Computed values

Formula  Symmetry  Case  Functional  Remark  Result  lab value
CuS  F-43m  -  MACE-MPA-0 (machine-learned potential)  without LO-TO splitting  highest-frequency Γ mode without LO–TO splitting 252 1/cm  CuS (P63/mmc): highest zone-centre phonon = 475 cm⁻¹ (film, Raman spectroscopy)
rhombohedral HfS2 (hafnium disulfide)  R-3m  ε = +1% along [0001], all other strain components zero  evGW0@PBEsol  -  calculated lowest direct band-gap energy E_dir 3.308 eV  -
trigonal strontium molybdenum fluoride SrMoF6  P312  under biaxial strain of +1.6% in the (11-20) plane, other dimensions fixed  r²SCAN  doubtful: the cells may differ in a second way, such as a distortion that only some of them made, so their differences needn't come from the stated change; without LO-TO splitting  highest-frequency Γ mode without LO–TO splitting 613 1/cm  -
elpasolite AlKCs2F6  -  -  PET-OMAD-S (machine-learned potential)  -  speed of sound (longitudinal, polycrystalline) 3.921 km s⁻¹; transverse sound velocity v_t of the polycrystalline aggregate 2.160 km s⁻¹; Debye temperature from elastic constants 277.5 K  -
Ga7AlS8  P3m1  +1% uniaxial strain along [11-20]  rVV10  without LO-TO splitting  highest-frequency Γ mode without LO–TO splitting 433 1/cm  -
tetragonal rubidium vanadium fluoride Rb2VF4  I4/mmm  -  GGA-PBEsol  -  highest spin magnetic moment among all atomic sites 2.320 μ_B  -
monoclinic AlIn4Sb3P2  Cm  +0.5% (001) biaxial strain  r²SCAN  -  softest optical mode frequency at q = 0 (negative if unstable) 41.13 1/cm  -
tetragonal CdZnGe2Bi4  I-4  -4.5% (001) biaxial strain  HSE  -  electronic density of states near the Fermi level (within about 0.2 eV) 0.047 states/eV per atom; energy difference ΔE with respect to the unstrained lattice 25.04 meV per atom; average in-plane normal stress (+ tensile, − compressive) -2.813 GPa  -
CaAu2Si2  I4/mmm  -  r2SCAN+SOC  -  cell volume per atom 18.7 Å³ per atom  volume = 18.70 Å³/atom (diffraction)
tetragonal titanium palladium antimonide TiPd2Sb  P4/mmm  -  r²SCAN  -  ρ_ph(300 K) in the ab plane 35.52 uOhm cm; phonon resistivity ρ_ph parallel to c at room temperature 19.70 uOhm cm; electron-phonon interaction constant lambda 0.296; electron mean free path λ (300 K) 6.663 nm  -
rhombohedral In4As3Sb  R3m  -  GFN1-xTB (tight binding)  without LO-TO splitting  highest-frequency Γ mode without LO–TO splitting 228 1/cm  -
rhombohedral TiF (titanium monofluoride)  R-3m  +2% (0001) biaxial strain  r2SCAN+D3(BJ)  -  ε_zz (z normal to the (0001) plane) -1.605 %  -
tetragonal AgEuSeF  P4/nmm  +1% uniaxial strain parallel to [110]  r²SCAN  -  softest optical mode frequency at q = 0 (negative if unstable) 40.98 1/cm  -
rhombohedral Zn3HgSTe3  R3m  -  r²SCAN  without LO-TO splitting  highest-frequency Γ mode without LO–TO splitting 304 1/cm  -
rhombohedral Ga4CdSb4Te  R3m  at the lattice parameters of CdGa4Sb4Se  DFT-LDA  -  calculated bandgap energy 0.00 eV  unstrained Ga4CdSb4Te (alloy, F-43m): band gap = 0.8 eV (300 K, handbook value)
cubic titanium platinum tin silicide Ti4Pt4Sn3Si  P-43m  -  r²SCAN  -  formation energy -0.96 eV/atom  -
monoclinic lead cadmium tin telluride Pb2CdSnTe4  P2/m  -  SevenNet-0 (machine-learned potential)  -  formation energy -0.38 eV/atom  -
Au3CuAg2  C2/m  +1.5% uniaxial strain along [010]  r²SCAN  -  softest optical mode frequency at q = 0 (negative if unstable) 59.99 1/cm  -
orthorhombic Al2Na2Po3Te  Fmm2  -  revPBE0  -  calculated bandgap energy 2.36 eV  -
Sc4Zn3AgSn4  Imm2  -  r²SCAN  -  formation energy -0.47 eV/atom  -
tetragonal silver scandium indium sulfide Ag2ScInS4  I-4  -  PET-MAD-S 1.6 (machine-learned potential)  -  transverse sound velocity v_t of the polycrystalline aggregate 1.486 km s⁻¹; Debye temperature from elastic constants 173.1 K  -
tetragonal Mn-V-Co-Al compound MnVCo6Al4  I4/mmm  -  GGA-PBEsol  -  electronic density of states near the Fermi level (within about 0.4 eV) 0.619 states/eV per atom; degree of spin polarisation around E_F 30.56 %; polycrystalline shear modulus in the Voigt-Reuss-Hill approximation 104.3 GPa; aggregate Young's modulus Y (VRH) 266.9 GPa; highest Γ-point phonon frequency of the simulation cell 385.8 1/cm; highest spin magnetic moment among all atomic sites 2.788 μ_B  -
monoclinic magnesium zinc cadmium selenide MgZn5CdSe7  Cm  -  r²SCAN  -  m_e* 0.13 m₀  -
hexagonal SiC (silicon carbide)  P-6m2  +1% uniaxial strain parallel to [11-20]  GFN1-xTB (tight binding)  -  cell volume per atom 16.0 Å³ per atom  unstrained SiC (24-layer polytype, R3m): volume = 10.37 Å³/atom (diffraction)
rhombohedral lead germanide Pb2Ge3  R3m  -  GGA-PBEsol  without LO-TO splitting  highest-frequency Γ mode without LO–TO splitting 233 1/cm  -
orthorhombic ScLaSe2O2  Aea2  -  GGA-PBEsol  -  formation energy -2.46 eV/atom  -
monoclinic strontium yttrium oxide SrYO4  Cm  -  LDA+U  doubtful: a missing or small moment may come from starting with too little spin, or none  electronic density of states near the Fermi level (within about 0.2 eV) 0.977 states/eV per atom  -
ZnTe  F-43m  -  AFQMC  -  compression modulus 51 GPa  bulk modulus = 51 GPa (zincblende)
LaIr2Zn2B  P4/mmm  -  GGA-PBEsol  -  cell volume per atom 16.1 Å³ per atom  -
trigonal In3AlAs2Bi2  P3m1  at the lattice parameters of In3AlAs2Sb2  HSE  -  electronic density of states near the Fermi level (within about 0.2 eV) 0.043 states/eV per atom  -
monoclinic Cu2Al2S2TeSe  Cm  -  r²SCAN  -  m_e* 0.40 m₀  -
trigonal titanium tantalum gallium carbide Ti3TaGa2C2  P3m1  -  GGA-PBEsol  -  electrical resistivity at 300 K 28.5 uOhm cm  -